- Mg-In compound Mg5In2 (space group Ibam): r2SCAN meta-GGA (remark: without LO-TO splitting) maximum zone-center phonon frequency (no LO-TO splitting) 280 cm^-1
- vanadium oxide (V2O5) (space group Pnma): r²SCAN+rVV10 (remark: without LO-TO splitting) maximum zone-center phonon frequency (no LO-TO splitting) 1104 cm^-1; vs experimental value: V2O5 (Pmmn): highest zone-centre phonon 992 cm⁻¹ (Raman spectroscopy)
- YMnSi (space group P4/nmm): r2SCAN meta-GGA (remark: without LO-TO splitting) maximum zone-center phonon frequency (no LO-TO splitting) 307 cm^-1
- barium niobium fluoride (BaNb2F12) (space group P1): r2SCAN meta-GGA (remark: without LO-TO splitting) maximum zone-center phonon frequency (no LO-TO splitting) 707 cm^-1
- YWN3 (space group Ama2): r2SCAN meta-GGA (remark: without LO-TO splitting) maximum zone-center phonon frequency (no LO-TO splitting) 954 cm^-1
- Co-Sn compound CoSn3 (space group I4_1/acd): r2SCAN meta-GGA (remark: without LO-TO splitting) maximum zone-center phonon frequency (no LO-TO splitting) 207 cm^-1
- K5CuAs2 (space group P63/mmc): r²SCAN+rVV10 (remark: has imaginary modes; without LO-TO splitting) maximum zone-center phonon frequency (no LO-TO splitting) 287 cm^-1
- SrYAgSe3 (space group P21/m): r²SCAN+rVV10 (remark: without LO-TO splitting) maximum zone-center phonon frequency (no LO-TO splitting) 203 cm^-1
- Ba5Cr5O14 (space group C2/m): r²SCAN+U (remark: has imaginary modes; without LO-TO splitting) maximum zone-center phonon frequency (no LO-TO splitting) 821 cm^-1
- lanthanum indium gallium oxide (La2InGaO6) (space group P2_1/c): r2SCAN meta-GGA (remark: without LO-TO splitting) maximum zone-center phonon frequency (no LO-TO splitting) 651 cm^-1
- rocksaline MgMoN2: r2SCAN meta-GGA (remark: without LO-TO splitting) maximum zone-center phonon frequency (no LO-TO splitting) 793 cm^-1
- bismuth magnesium vanadium oxide (BiMgVO5) (space group P2_1/c): r2SCAN meta-GGA (remark: without LO-TO splitting) maximum zone-center phonon frequency (no LO-TO splitting) 912 cm^-1
- actinium oxide (Ac2O3) (space group P-3m1): r2SCAN meta-GGA (remark: without LO-TO splitting) maximum zone-center phonon frequency (no LO-TO splitting) 420 cm^-1
- calcium zinc phosphide (CaZnP) (space group C2/m): r2SCAN meta-GGA (remark: without LO-TO splitting) maximum zone-center phonon frequency (no LO-TO splitting) 288 cm^-1
- copper zinc zirconium sulfide (Cu2ZnZrS4) (space group I-42m): r2SCAN meta-GGA (remark: without LO-TO splitting) maximum zone-center phonon frequency (no LO-TO splitting) 370 cm^-1
- KNOF2 (space group Pnma): r2SCAN meta-GGA (remark: without LO-TO splitting) maximum zone-center phonon frequency (no LO-TO splitting) 2060 cm^-1
- calcium yttrium molybdenum oxide (Ca2YMoO6) (space group C2/m): r²SCAN+U (remark: has imaginary modes; without LO-TO splitting) maximum zone-center phonon frequency (no LO-TO splitting) 776 cm^-1
- magnesium zinc manganese oxide (Mg2ZnMnO4) (space group I-42m): r²SCAN+U (remark: without LO-TO splitting) maximum zone-center phonon frequency (no LO-TO splitting) 536 cm^-1
- magnesium zinc palladium oxide (MgZnPdO4) (space group Imma): r2SCAN meta-GGA (remark: without LO-TO splitting) maximum zone-center phonon frequency (no LO-TO splitting) 661 cm^-1
- AgAlSiSe4 (space group I-4): r²SCAN+rVV10 (remark: without LO-TO splitting) maximum zone-center phonon frequency (no LO-TO splitting) 427 cm^-1
- yttrium molybdenum oxide (Y5Mo2O12) (space group C2): r²SCAN+U (remark: has imaginary modes; without LO-TO splitting) maximum zone-center phonon frequency (no LO-TO splitting) 795 cm^-1
- LiAlAs2O7 (space group C2): r2SCAN meta-GGA (remark: without LO-TO splitting) maximum zone-center phonon frequency (no LO-TO splitting) 973 cm^-1
- SrLa2Sc2O7 (space group I4/mmm): r2SCAN meta-GGA (remark: has imaginary modes; without LO-TO splitting) maximum zone-center phonon frequency (no LO-TO splitting) 705 cm^-1
- Ca2MgSbAs (space group Cmc2_1): r²SCAN+rVV10 (remark: without LO-TO splitting) maximum zone-center phonon frequency (no LO-TO splitting) 285 cm^-1
- rubidium lead oxide (Rb4PbO4) (space group P-1): r2SCAN meta-GGA (remark: without LO-TO splitting) maximum zone-center phonon frequency (no LO-TO splitting) 559 cm^-1
- silver cadmium zirconium fluoride (AgCd3Zr3F20) (space group P6_3/m): r2SCAN meta-GGA (remark: has imaginary modes; without LO-TO splitting) maximum zone-center phonon frequency (no LO-TO splitting) 623 cm^-1
- BaZnSi3O8 (space group P-1): r2SCAN meta-GGA (remark: without LO-TO splitting) maximum zone-center phonon frequency (no LO-TO splitting) 1120 cm^-1
- Cu2InGaTe2Se2 (space group C2): r²SCAN+rVV10 (remark: without LO-TO splitting) maximum zone-center phonon frequency (no LO-TO splitting) 216 cm^-1
- CaSb2S4 (space group C2): r²SCAN+rVV10 (remark: without LO-TO splitting) maximum zone-center phonon frequency (no LO-TO splitting) 347 cm^-1
- Ca-Mn-Bi compound CaMn2Bi2 (space group P2_1/m): r2SCAN meta-GGA (remark: without LO-TO splitting) maximum zone-center phonon frequency (no LO-TO splitting) 195 cm^-1
- TlZnPO4 (space group P21): r2SCAN meta-GGA (remark: without LO-TO splitting) maximum zone-center phonon frequency (no LO-TO splitting) 1094 cm^-1
- potassium sodium rhenium hydride (KNaReH9) (space group Pnma): r2SCAN meta-GGA (remark: without LO-TO splitting) maximum zone-center phonon frequency (no LO-TO splitting) 2095 cm^-1